Calculated properties

At the HSE06 level, ZnRhF₆ [R-3] (+1.6% biaxial strain in the (0001) plane) shows a theoretical energy band gap of 2.2 eV.
According to HSE06, Si₄SeS₅O₂ [P1] has a theoretical energy band gap of 4.2 eV.
At the HSE06 level, Co₄Ni [I4/m] (remark: doubtful: the cell isn't fully relaxed) shows a theoretical energy band gap of 0.0 eV.
At the revTPSS level, AgAlSe2 [P3m1] (-0.75% uniaxial strain along [1-100]) shows a theoretical energy band gap of 1.1 eV. Experimentally, unstrained AgAlSe2 (I-42d) has a band gap of 2.7 eV (powder, diffuse reflectance).
At the OFR2 level, SnGeSe₄ [P-42c] shows a theoretical energy band gap of 0.5 eV.
According to BEEF-vdW, In₅As₂Sb₃ [Imm2] (-4.5% biaxial strain in the (001) plane) has a theoretical energy band gap of 0.0 eV. Experiment gives unstrained InAs0.4Sb0.6 (alloy, F-43m) an optical gap of 0.1 eV (298 K, approximate composition of gap minimum; may be raised by Moss-Burstein shift, optical absorption).
According to HSEsol, Li2Cu2SeTe [P-6m2] has a theoretical energy band gap of 0.9 eV.
At the rev-vdW-DF2 level, ScCdInO₄ [R3m] shows a theoretical energy band gap of 1.2 eV.